Computed values

Task: estimate the DFT (r2SCAN) result for CaAu2Al in Pnma, #62.
Answer: volume 20.4 Å³ per atom

Task: estimate the PET-MAD-S 1.6 (machine-learned potential) result for Al3AsSb2 in P6_3mc, #186.
Answer: volume 27.3 Å³ per atom

Q: What does SevenNet-0 (machine-learned potential) give for TaVSi2AsP in P4mm?
A: The volume is 14.8 Å³ per atom.

Task: estimate the DFT (r2SCAN) result for Sr3LaRuZnO8 in Amm2, #38.
Answer: volume 13.9 Å³ per atom

Task: estimate the r2SCAN+rVV10 result for OsSi2 in Cmce.
Answer: volume 14.0 Å³ per atom

Task: estimate the DFT (LDA) result for InSbTe3 in P2/m.
Answer: volume 30.5 Å³ per atom

Q: What does GFN1-xTB (tight binding) give for Ag2ZnBr4 in P-42m, #111?
A: The volume is 32.1 Å³ per atom.

Q: What does DFT (r2SCAN) give for Pd4Ag5 in I4/mmm, #139?
A: The volume is 16.1 Å³ per atom.

Q: What does DFT (r2SCAN) give for La2NiPtPd4B in I4mm, #107?
A: The volume is 17.1 Å³ per atom.

Task: estimate the DFT-PBEsol result for CsSnS3 in P-1.
Answer: volume 31.2 Å³ per atom

Q: What does r2SCAN+rVV10 give for SnPbO3 in R-3, #148?
A: The volume is 16.4 Å³ per atom.
In the lab, SnPbO3 (Fd-3m) shows a volume of 15.39 Å³/atom (diffraction).

Task: estimate the PET-MAD-S 1.6 (machine-learned potential) result for HfZrMoIr in F-43m, #216.
Answer: volume 17.8 Å³ per atom